anti-Ruddlesden-Popper Ca<sub>4</sub>Sb<sub>2</sub>O by r2SCAN+rVV10, harmonic -> min. optical phonon freq. at Γ (DFT-r2SCAN, neg. if imag.) 84 cm⁻¹, highest zone-centre mode frequency from r²SCAN, neglecting LO–TO splitting 353 cm⁻¹, softest cell-doubling zone-boundary phonon in r2SCAN (imaginary frequencies given as negative) 41 cm⁻¹, r2SCAN imaginary soft-mode frequency (most negative value, 0 if none) 0 cm⁻¹, maximum phonon frequency (r2SCAN) 431 cm⁻¹, mode-averaged phonon frequency ω<sub>avg</sub> from the r2SCAN meta-GGA 175 cm⁻¹
PdCl<sub>2</sub> (palladium chloride) (Imma, no. 74) by r2SCAN+rVV10, harmonic -> min. optical phonon freq. at Γ (DFT-r2SCAN, neg. if imag.) 17 cm⁻¹, highest zone-centre mode frequency from r²SCAN, neglecting LO–TO splitting 343 cm⁻¹, softest cell-doubling zone-boundary phonon in r2SCAN (imaginary frequencies given as negative) 9 cm⁻¹, r2SCAN imaginary soft-mode frequency (most negative value, 0 if none) 0 cm⁻¹, maximum phonon frequency (r2SCAN) 348 cm⁻¹, mode-averaged phonon frequency ω<sub>avg</sub> from the r2SCAN meta-GGA 193 cm⁻¹
NbF5 (C2/c) by r2SCAN+rVV10, harmonic -> min. optical phonon freq. at Γ (DFT-r2SCAN, neg. if imag.) 60 cm⁻¹, highest zone-centre mode frequency from r²SCAN, neglecting LO–TO splitting 763 cm⁻¹, softest cell-doubling zone-boundary phonon in r2SCAN (imaginary frequencies given as negative) 24 cm⁻¹, r2SCAN imaginary soft-mode frequency (most negative value, 0 if none) 0 cm⁻¹, maximum phonon frequency (r2SCAN) 770 cm⁻¹, mode-averaged phonon frequency ω<sub>avg</sub> from the r2SCAN meta-GGA 306 cm⁻¹
RbBiF<sub>4</sub> (rubidium bismuth fluoride) (P-3m1, no. 164) by r2SCAN, harmonic -> min. optical phonon freq. at Γ (DFT-r2SCAN, neg. if imag.) -34 cm⁻¹, highest zone-centre mode frequency from r²SCAN, neglecting LO–TO splitting 431 cm⁻¹, softest cell-doubling zone-boundary phonon in r2SCAN (imaginary frequencies given as negative) -34 cm⁻¹, r2SCAN imaginary soft-mode frequency (most negative value, 0 if none) -34 cm⁻¹, maximum phonon frequency (r2SCAN) 437 cm⁻¹
V<sub>2</sub>Os intermetallic (I4/mmm, no. 139) by r2SCAN+rVV10, harmonic -> min. optical phonon freq. at Γ (DFT-r2SCAN, neg. if imag.) 192 cm⁻¹, highest zone-centre mode frequency from r²SCAN, neglecting LO–TO splitting 389 cm⁻¹, softest cell-doubling zone-boundary phonon in r2SCAN (imaginary frequencies given as negative) 95 cm⁻¹, r2SCAN imaginary soft-mode frequency (most negative value, 0 if none) 0 cm⁻¹, maximum phonon frequency (r2SCAN) 389 cm⁻¹, mode-averaged phonon frequency ω<sub>avg</sub> from the r2SCAN meta-GGA 235 cm⁻¹
Ca2AgBiS4 (Cmmm), element: Ag by r2SCAN, harmonic -> min. optical phonon freq. at Γ (DFT-r2SCAN, neg. if imag.) 37 cm⁻¹, highest zone-centre mode frequency from r²SCAN, neglecting LO–TO splitting 270 cm⁻¹, softest cell-doubling zone-boundary phonon in r2SCAN (imaginary frequencies given as negative) -19 cm⁻¹, r2SCAN imaginary soft-mode frequency (most negative value, 0 if none) -19 cm⁻¹, maximum phonon frequency (r2SCAN) 298 cm⁻¹
fluorite CaF<sub>2</sub> by r2SCAN, harmonic -> min. optical phonon freq. at Γ (DFT-r2SCAN, neg. if imag.) 262 cm⁻¹, highest zone-centre mode frequency from r²SCAN, neglecting LO–TO splitting 328 cm⁻¹, softest cell-doubling zone-boundary phonon in r2SCAN (imaginary frequencies given as negative) 143 cm⁻¹, r2SCAN imaginary soft-mode frequency (most negative value, 0 if none) 0 cm⁻¹, maximum phonon frequency (r2SCAN) 476 cm⁻¹, mode-averaged phonon frequency ω<sub>avg</sub> from the r2SCAN meta-GGA 259 cm⁻¹ [experiment: highest zone-centre phonon 323 cm⁻¹ (fluorite, single crystal, 300 K, Raman spectroscopy)]
SrHf<sub>2</sub>O<sub>4</sub>F<sub>2</sub> (C2/c, no. 15) by r2SCAN+rVV10, harmonic -> min. optical phonon freq. at Γ (DFT-r2SCAN, neg. if imag.) 103 cm⁻¹, highest zone-centre mode frequency from r²SCAN, neglecting LO–TO splitting 704 cm⁻¹, softest cell-doubling zone-boundary phonon in r2SCAN (imaginary frequencies given as negative) 51 cm⁻¹, r2SCAN imaginary soft-mode frequency (most negative value, 0 if none) 0 cm⁻¹, maximum phonon frequency (r2SCAN) 717 cm⁻¹, mode-averaged phonon frequency ω<sub>avg</sub> from the r2SCAN meta-GGA 327 cm⁻¹